With PBE, we obtain for Mg2RbAsSe in #119 (remark: doubtful) a directional harmonic mean hole mass ⟨1/mh*⟩⁻¹ of 0.945 m0. With CHGNet 0.3.0 (machine-learned potential), we obtain for rock-salt NaBr in Fm-3m (-3.6% biaxial strain in the (001) plane, other dimensions held) a strain energy of 10.48 meV/atom and a mean in-plane normal stress in the tension-positive convention of -1.676 GPa. When LaLuO3 (perovskite, Pnma) at ambient pressure is measured, the optical gap is 5.6 eV. With revPBE+D3(BJ), we obtain for LaLuO3 in R-3c (at 16 GPa) a theoretical direct band gap of 3.847 eV. With PBEsol, we obtain for BiAl2LaO6 in #155 a ΔEf of -2.83 eV per atom. Calculations on Al4TeSe2S in #156 (uniaxial ε_[1-100] = +1.6%, ε⊥ = 0) with LDA yield a directional harmonic mean hole mass ⟨1/mh*⟩⁻¹ of 0.305 m0. With PBEsol, we obtain for Au4InGe in R3 a mean atomic volume of 18.5 Å³ per atom. Experimentally, LiGaO2 (Pna21) has a volume of 10.75 Å³/atom (diffraction). Calculations on β-lithium metagallate with PBEsol yield a mean atomic volume of 10.9 Å³ per atom. With PBEsol, we obtain for Ti6ZrN7 in #12 (biaxially strained by -1.6% in the (001) plane) an electronic density of states near the Fermi level (within about 0.4 eV) of 0.382 states/eV per atom, a strain energy of 9.356 meV/atom and a mean in-plane normal stress in the tension-positive convention of -9.744 GPa. Calculations on RuTaO4 in #47 with LDA yield an electronic density of states near the Fermi level (within about 0.4 eV) of 0.585 states/eV per atom. Calculations on PtCuCo in F-43m with PBEsol yield a mean atomic volume of 14.3 Å³ per atom. In the lab, WN (P-6m2) shows a volume of 10.23 Å³/atom (diffraction). With r2SCAN+rVV10, we obtain for WN (tungsten mononitride) in #186 a mean atomic volume of 11.6 Å³ per atom. With PBE, we obtain for AlGa3P2As2 in #25 (+1% axial strain in the [001] direction) a length of lattice vector a of 3.966 angstrom, a b lattice parameter of 3.967 angstrom, a cell length c of 11.34 angstrom, a ρ of 4.168 g/cm³, an avg. NN distance rNN of 2.422 angstrom and a shortest bond length from Al to its first coordination sphere of 2.403 angstrom. Calculations on SbAl2NP2 in #119 with PBE yield a mean atomic volume of 18.8 Å³ per atom. Calculations on Ba2LaRuO6 in P-1 (-1% uniaxial strain along [100]) with HSE06@PBE yield a theoretical E_gap of 2.15 eV. Calculations on Pb2ZrTiO6 in R3m (+1% biaxial strain in the (0001) plane) with LDA yield a directional harmonic mean hole mass ⟨1/mh*⟩⁻¹ of 0.633 m0. With r2SCAN, we obtain for Ir2Si in #194 (at the lattice parameters of Pt2Si) a theoretical E_gap of 0.00 eV.